Benchmark for Na2BeSiO4 (Pca21)

Volume. Calculations give 10.4 Å³/atom with r²SCAN. Experiment gives 10.51 Å³/atom (diffraction).